Simulation summary

When the (320) facet of GaAlN2 in Pna2_1 is calculated with r2SCAN, the surface energy is 2.23 J/m².
We ran r2SCAN+rVV10 on Lu3Si4 in Cmcm and found that its density is 8.09 g/cm³, its energy above competing phases is 15 meV/atom, its cohesive energy is 5.46 eV/atom and its states at Fermi level is 0.27 per eV per atom.
We ran r2SCAN+rVV10 on the (101) facet of Zr8N5 in P-4m2 and found that its surface energy is 2.47 J/m².
We ran HSEsol on BaMg8Hg16Cd7S32 in I-42m and found that its energy of formation is -0.74 eV per atom.
When Ni2V4O9 in Cc is calculated with r2SCAN+U, the density is 5.22 g/cm³ and the energy above competing phases is 29 meV/atom.
When disodium cyanamide in C2/m is calculated with r2SCAN, the net moment is 0.00 μB per atom.
When Sc5SiSe4 in I4/m is calculated with r2SCAN, the bulk modulus is 83 GPa.
When BaAl4O7 in Pnma is calculated with r2SCAN, the density is 3.66 g/cm³, the energy above competing phases is 40 meV/atom and the cohesive energy is 6.31 eV/atom.
Measurements on RbSmGeSe4 (P212121) find a band gap of 2.2 eV. We ran HSE06 on RbSmGeSe4 in P2_12_12_1 (remark: 4f levels left out) and found that its computed least direct gap is 2.54 eV.
We ran r2SCAN on LiPbF3 in R3c and found that its volume is 12.3 Å³ per atom.
When Ca16N8SF7 in P-1 is calculated with HSE06 (remark: the magnetic order is undecided), the net moment is 0.03 μB per atom.
We ran HSE06 on BeZnGe2As4 in I-4 and found that its computed least direct gap is 1.57 eV, its computed band gap with spin-orbit coupling is 1.18 eV, its density is 5.09 g/cm³ and its energy above competing phases is 11 meV/atom.
Experimentally, MgCr2O4 (Fd-3m) has a formation enthalpy of -1786.1 kJ/mol (298 K). We ran r2SCAN on MgCr2O4 in Fd-3m and found that its energy of formation is -2.66 eV per atom.
When Ni4GaGe in Pmc2_1 is calculated with r2SCAN, the net moment is 0.00 μB per atom.
When the (30-31) surface of SrPd2Pt3 in P6/mmm is calculated with PBEsol, the work function is 4.37 eV.
When Ag2CdSiSe4 in I-42m is calculated with HSE06, the computed least direct gap is 1.46 eV.